Computed values

DFT-LDA predicts that a sheet of NbS2 has a lowest optical phonon at the zone centre (negative if imaginary) of 230.2 cm⁻¹.

GGA-PBEsol predicts that an isolated sheet of ZrSnSe4 (strained +1.6% along both in-plane axes) has a density of states within about 0.2 eV of the Fermi level of 0.209 states/eV per atom.

PET-OMat-S (machine-learned potential) predicts that FePtNi6 in P4/mmm, tetragonal has a shear modulus (Hill average) of 89.20 GPa, a Young's modulus (Hill average) of 231.9 GPa, an elastic constant C11 of 264.7 GPa, an elastic constant C12 of 157.9 GPa, an elastic constant C13 of 155.5 GPa and an elastic constant C33 of 270.1 GPa.

GGA-PBE predicts that LaAsTe3 in P2_1/m, monoclinic ([100] axis strained uniaxially by +1.5%) has a calculated band gap of 0.00 eV.

MACE-MPA-0 (machine-learned potential) predicts that V2WTiO8 in Pm has a lowest optical phonon at the zone centre (negative if imaginary) of -40.65 cm⁻¹.

GGA-PBE predicts that rutile SnO2 in P4_2/mnm, tetragonal has a lowest optical phonon at the zone centre (negative if imaginary) of 73.63 cm⁻¹.

Stillinger-Weber (force field) predicts that wurtzite ZnS in P63mc (-1.5% uniaxial strain along [1-100]) has a volume of 19.7 Å³ per atom. Experiment gives unstrained ZnS (P63mc) a volume of 19.81 Å³/atom (diffraction).

MACE-MPA-0 (machine-learned potential) predicts that TiTaRuCo in P4mm, tetragonal (biaxially strained by +3% in the (110) plane, cell otherwise fixed) has an energy relative to the unstrained cell of 33.41 meV/atom and a mean in-plane stress, positive in tension of 11.41 GPa.

GGA-PBE predicts that Cd2GeSiO6 in R3, rhombohedral has a volume of 11.3 Å³ per atom.

PBE+U gives Ag6TiCr2F18 in P-3m1, trigonal a formation energy of -2.26 eV per atom.

SevenNet-l3i5 (machine-learned potential) predicts that Lu3In2P5 in C2/m, monoclinic has a lowest optical phonon at the zone centre (negative if imaginary) of 50.07 cm⁻¹.

EAM (force field) predicts that Fe4Co3 in R-3m, rhombohedral (remark: without LO-TO splitting) has a highest zone-center phonon of 285 cm⁻¹.

GGA-PBE predicts that NaEuGa6 in P4/mmm, tetragonal (remark: doubtful) has a density of states within about 0.2 eV of the Fermi level of 0.560 states/eV per atom and a spin polarisation near the Fermi level of 23.04 %.

GGA-PBE gives Bi2Se in P-3m1, trigonal a volume of 31.8 Å³ per atom.

GGA-PBEsol predicts that In2GaAlO6 in R3, rhombohedral (remark: without LO-TO splitting) has a highest zone-center phonon of 650 cm⁻¹.

GGA-PBEsol predicts that PbSnSSe in Amm2, orthorhombic has a calculated smallest direct gap of 0.537 eV.

GFN1-xTB (tight binding) gives wurtzite GaN in P6_3mc, hexagonal (biaxially strained by +2.4% in the (10-10) plane, cell otherwise fixed) a lowest optical phonon at the zone centre (negative if imaginary) of 98.33 cm⁻¹.

GGA-PBE gives HfTaFe4 in P-3m1, trigonal a magnetic moment of 0.92 μB per atom.

PBE0 predicts that Mg3ZnO4 in P4/mmm, tetragonal has a calculated smallest direct gap of 6.412 eV.

vdW-DF-C09 predicts that PtPdNi2Ge4 in Pm, monoclinic (-3% strain along the [001] axis, no transverse cell relaxation) has a density of states within about 0.2 eV of the Fermi level of 0.279 states/eV per atom.

r²SCAN predicts that AgIn in P-3m1, trigonal (biaxially strained by +2% in the (0001) plane) has a volume of 21.6 Å³ per atom.

PET-OMat-S (machine-learned potential) predicts that NaCuBr2 in R-3m, rhombohedral has a volume of 23.0 Å³ per atom.

GGA-PBE gives B2Al4NAs5 in P3m1, trigonal a density of states within about 0.4 eV of the Fermi level of 0.124 states/eV per atom.

WC gives CoPt in Pm-3m, cubic (remark: without LO-TO splitting) a highest zone-center phonon of 205 cm⁻¹.

GGA-PBE gives GeSi4C4Sn in P3m1, trigonal (biaxially strained by +1.6% in the (11-20) plane, cell otherwise fixed) a mean distance to the nearest neighbour of 1.984 Å, a shortest distance from Ge to its first shell of neighbours of 2.326 Å and a longest distance from Ge to its first shell of neighbours of 2.470 Å.

r²SCAN gives TlCuO in P4_322, tetragonal a density of 7.623 g/cm³, a mean distance to the nearest neighbour of 2.069 Å, a lattice constant a of 5.267 Å, a lattice constant c of 8.919 Å and a mean distance from the Tl site to its 2 nearest neighbours of 2.617 Å.

HSE06@PBE gives Ba2HfZrO6 in P4/mmm, tetragonal (+2.25% strain along the [001] axis, no transverse cell relaxation) a calculated smallest direct gap of 5.336 eV.

revTPSS predicts that Sn2GeSiO8 in Pm, monoclinic has a hole mass (harmonic mean over directions) of 1.507 m_e.

GGA-PBEsol predicts that Hf3ZrC4 in Cmmm, orthorhombic (+3% strain along the [100] axis, no transverse cell relaxation) has a mean distance to the nearest neighbour of 2.308 Å, a shortest distance from Hf to its first shell of neighbours of 2.300 Å and a longest distance from Hf to its first shell of neighbours of 2.346 Å.

GGA-PBEsol gives pyrite-type MgTe2 in Pa-3, cubic (remark: doubtful) a mean electronic relative permittivity of 11.04 and a long-wavelength refractive index (mean over directions) of 3.323.

GGA-PBEsol gives Al2PAs in R3m, rhombohedral (biaxially strained by +1% in the (0001) plane, cell otherwise fixed) (remark: without LO-TO splitting) a highest zone-center phonon of 409 cm⁻¹.

PET-OMat-S (machine-learned potential) gives HfWCN in P3m1, trigonal a lowest optical phonon at the zone centre (negative if imaginary) of 129.4 cm⁻¹.